{"formula": "SnGeS₂", "sg": "Pmc2₁", "xc": "PBEsol", "remark": "doubtful: it includes the strain energy of another functional's geometry", "relative energy E_rel (reference: Pmn21 ordering) [meV/atom]": -2.782}
{"formula": "cubic LuCu₅", "case": "-1% biaxial strain in the (001) plane", "xc": "PBEsol", "atomic volume [Å³ per atom]": 13.5}
{"formula": "Fe2AsCl", "case": "sheet, -1.6% uniaxial strain along a shortest lattice vector", "xc": "PBEsol", "remark": "doubtful", "work function [eV]": 5.25}
{"formula": "AlB7N8", "sg": "P-6m2", "case": "at 2 GPa", "xc": "PBE+D3(BJ)", "atomic volume [Å³ per atom]": 9.3}
{"formula": "TiCoGa₅", "sg": "P4/mmm", "xc": "PBE", "atomic volume [Å³ per atom]": 15.5}
{"formula": "BiAsSeTe2", "case": "sheet", "xc": "HSE03", "remark": "doubtful", "ionization potential (IP) [eV]": 5.53}
{"formula": "GeSi₃O₈", "sg": "P2/m", "xc": "PBEsol", "atomic volume [Å³ per atom]": 8.3}
{"formula": "ThCoGa₄", "sg": "Cmcm", "case": "-1.5% uniaxial strain along [001]", "xc": "PBEsol", "remark": "doubtful: the k-mesh, or the interpolation on it, may be too coarse", "D(E) averaged from about 0.4 eV below to about 0.4 eV above E_F [states/eV per atom]": 0.417}
{"formula": "WMoN₂", "sg": "Pmc2₁", "case": "+3% biaxial strain in the (100) plane", "xc": "LAK", "calculated VBM–CBM gap [eV]": 0.00}
{"formula": "Hf₄Al₂CN", "sg": "P3̄m1", "case": "+1% biaxial strain in the (0001) plane", "xc": "LDA", "calculated VBM–CBM gap [eV]": 0.00}
{"formula": "TiWC", "sg": "P3m1", "xc": "PBE", "enthalpy of formation [eV atom⁻¹]": -0.50}
{"formula": "ScInO₃", "sg": "R3c", "xc": "PBEsol", "calculated VBM–CBM gap [eV]": 2.85}
{"formula": "zinc-blende SiGe", "sg": "F-43m", "experimental value": "Si0.5Ge0.5 (alloy, amorphous): optical gap = 1.43 eV (film, hydrogenated a-Si,Ge:H, about 50 at.% Ge, magnetron sputtered, Tauc plot)", "xc": "GW (G₀W₀@LDA)", "calculated VBM–CBM gap [eV]": 0.98}
{"formula": "TiSi (titanium monosilicide)", "sg": "Cmmm", "xc": "r2SCAN", "atomic volume [Å³ per atom]": 14.4}
{"formula": "In₂PAs", "sg": "P4̄m2", "xc": "PBE+D3", "wavenumber of the lowest-lying optical phonon at the Brillouin zone centre (negative if imaginary) [1/cm]": 54.30}
{"formula": "AlVO₂Se₂", "sg": "P6̄m2", "xc": "LDA+U", "largest local magnetic moment (spin contribution) [Bohr magnetons]": 1.131}
{"formula": "Ba₃MnO₄F", "sg": "C2/c", "xc": "r2SCAN", "largest local magnetic moment (spin contribution) [Bohr magnetons]": 3.540}
{"formula": "GaAlO₃", "sg": "R3c", "xc": "PBE", "lattice constant a [Å]": 4.937, "c-axis lattice parameter [Å]": 13.34, "volumetric mass density [g/cm3]": 5.120, "average nearest-neighbor distance [Å]": 1.901, "shortest center-to-vertex distance in the Ga coordination polyhedron [Å]": 1.937, "largest Ga–ligand distance in the first coordination shell [Å]": 2.118}
{"formula": "PdSi (palladium monosilicide)", "sg": "P2₁3", "experimental value": "PdSi (Pnma): volume = 14.51 Å³/atom (diffraction)", "xc": "PBE", "atomic volume [Å³ per atom]": 14.5}
{"formula": "GeSi₅", "sg": "P3m1", "xc": "PET-OMat-S (machine-learned potential)", "atomic volume [Å³ per atom]": 20.9}
{"formula": "Al4P3As", "sg": "Amm2", "case": "-3.6% biaxial strain in the (001) plane", "xc": "GFN1-xTB (tight binding)", "E_strained − E_unstrained [meV/atom]": 18.66, "average in-plane stress (σ_xx + σ_yy)/2 (tensile > 0) [GPa]": -4.076}
{"formula": "Al3NPAs", "sg": "Imm2", "xc": "PBEsol+D3(BJ)", "calculated lowest direct bandgap [eV]": 0.410}
{"formula": "WNbSSe₃", "sg": "P3m1", "case": "on the lattice of WTiSSe3", "xc": "LDA", "D(E) averaged from about 0.2 eV below to about 0.2 eV above E_F [states/eV per atom]": 0.488}
{"formula": "Ti₃Nb₃Al₂C₄", "sg": "P3̄m1", "case": "+2% biaxial strain in the (0001) plane, other dimensions held", "xc": "PET-OMAD-S (machine-learned potential)", "E_strained − E_unstrained [meV/atom]": 12.32, "average in-plane stress (σ_xx + σ_yy)/2 (tensile > 0) [GPa]": 7.360}
{"formula": "SiTa", "sg": "I4̄m2", "xc": "LDA", "D(E) averaged from about 0.2 eV below to about 0.2 eV above E_F [states/eV per atom]": 0.520, "mean magnitude of the group velocity on the Fermi surface [10⁵ m/s]": 6.117}
{"formula": "V₂O₂Te", "sg": "I4₁md", "case": "at 10 GPa", "xc": "SCAN", "D(E) averaged from about 0.2 eV below to about 0.2 eV above E_F [states/eV per atom]": 0.571, "DOS spin polarization near E_F [%]": 69.12, "largest local magnetic moment (spin contribution) [Bohr magnetons]": 1.386}
{"formula": "CuIn", "sg": "P4/mmm", "xc": "r2SCAN", "atomic volume [Å³ per atom]": 17.1}
{"formula": "BC2P", "sg": "Pmm2", "xc": "revPBE", "direction-averaged hole mass m_h (harmonic mean) [m_e]": 0.247}
{"formula": "SnSSe", "sg": "R3m", "case": "+0.8% uniaxial strain along [1-100]", "xc": "SevenNet-0 (machine-learned potential)", "atomic volume [Å³ per atom]": 26.4}
{"formula": "Ag₂GaAlO₄", "sg": "P3̄m1", "xc": "PBE0", "calculated lowest direct bandgap [eV]": 4.660}
{"formula": "Cu2Sb", "sg": "P4/nmm", "xc": "LDA", "D(E) averaged from about 0.2 eV below to about 0.2 eV above E_F [states/eV per atom]": 0.276}
{"formula": "CaCdZn₆S₈", "sg": "P4̄2m", "xc": "PBE", "calculated lowest direct bandgap [eV]": 1.869}